Task: estimate the PET-OMat-S (machine-learned potential) result for MnFePtNi₅ (Immm).
Answer: transverse elastic wave velocity in the polycrystal 2.966 km/s and Debye temperature from elastic constants 431.4 K

Task: estimate the PET-OMat-S (machine-learned potential) result for Sc₂InAl₂N₅ (C2/m).
Answer: transverse elastic wave velocity in the polycrystal 4.848 km/s and Debye temperature from elastic constants 729.3 K

Task: estimate the GGA-PBEsol result for Sn₂GeSiO₈ (Cmmm).
Answer: transverse elastic wave velocity in the polycrystal 4.327 km/s and Debye temperature from elastic constants 658.5 K

Q: What does GGA-PBE give for InN (F-43m)?
A: The transverse elastic wave velocity in the polycrystal is 2.805 km/s and the Debye temperature from elastic constants is 369.9 K.
Experiment gives InN (wurtzite, P63mc) a Debye temperature of 660 K (calorimetric, calorimetry).

Q: What does GGA-PBEsol give for MnS (P63/mmc) (on the lattice of MnSe)?
A: The transverse elastic wave velocity in the polycrystal is 2.451 km/s and the Debye temperature from elastic constants is 311.4 K.
In experiments on unstrained MnS (NaCl type, Fm-3m), the Debye temperature is 419 K (from elastic constants).

Q: What does GGA-PBEsol give for Al4P3As (I-42m)?
A: The transverse elastic wave velocity in the polycrystal is 4.028 km/s and the Debye temperature from elastic constants is 483.6 K.

Q: What does GGA-PBEsol give for AlGaP2S8 (C2)?
A: The transverse elastic wave velocity in the polycrystal is 2.529 km/s and the Debye temperature from elastic constants is 298.1 K.

Q: What does GGA-PBEsol give for CdZn₃S₃Se (Pm)?
A: The transverse elastic wave velocity in the polycrystal is 2.387 km/s and the Debye temperature from elastic constants is 287.4 K.

Q: What does DFT-LDA give for MoPtNi (Imm2)?
A: The transverse elastic wave velocity in the polycrystal is 3.000 km/s and the Debye temperature from elastic constants is 422.7 K.

Task: estimate the GGA-PBEsol result for Ca₂TiFeO₆ (P4/mmm).
Answer: transverse elastic wave velocity in the polycrystal 4.928 km/s and Debye temperature from elastic constants 737.4 K

Task: estimate the GFN1-xTB (tight binding) result for Si (Ia-3).
Answer: transverse elastic wave velocity in the polycrystal 4.262 km/s and Debye temperature from elastic constants 517.7 K
When it is measured, the Debye temperature is 517 K (polycrystal, calorimetric, low-temperature heat capacity). When Si (Fd-3m) is measured, the transverse speed of sound is 5.35 km/s (298 K, isotropic average from elastic moduli).

Q: What does r2SCAN+D3(BJ) give for GaAl₃Sb₂As₂ (Amm2)?
A: The transverse elastic wave velocity in the polycrystal is 2.959 km/s and the Debye temperature from elastic constants is 331.9 K.